First-principles data

PN (C2/m) / HSE06+D3(BJ) / computed energy gap 2.54 eV
Ga5P3Sb2 (R3m), +1.6% uniaxial strain along [11-20] / r2SCAN / wavenumber of the lowest-lying optical phonon at the Brillouin zone centre (negative if imaginary) 38.87 1/cm
BiSb3STe5 (Pm, no. 6) / LDA (remark: doubtful: the gap is so narrow that the bands may be crossed or inverted) / computed energy gap 0.11 eV
MnRuPtAl (F-43m, no. 216) / PBEsol / θD from the mean sound velocity 413.6 K
LaAs2 (P21/m) / LDA (remark: doubtful: it includes the strain energy of another functional's geometry) / enthalpy of formation -1.02 eV per atom
SrAg2GaGe (I4mm, no. 107) / HSE06 / wavenumber of the lowest-lying optical phonon at the Brillouin zone centre (negative if imaginary) 51.58 1/cm
wurtzite aluminium nitride (P63mc, no. 186), -1.2% equibiaxial strain in (10-10) / PBEsol (remark: without LO-TO splitting) / highest Γ-point phonon frequency 729 1/cm [experimental value: AlN (F-43m): highest zone-centre phonon 646 cm⁻¹ (film, infrared spectroscopic ellipsometry)]
ZrHf2Se4Te2 (P3m1, no. 156) / rVV10 / bulk modulus K 32 GPa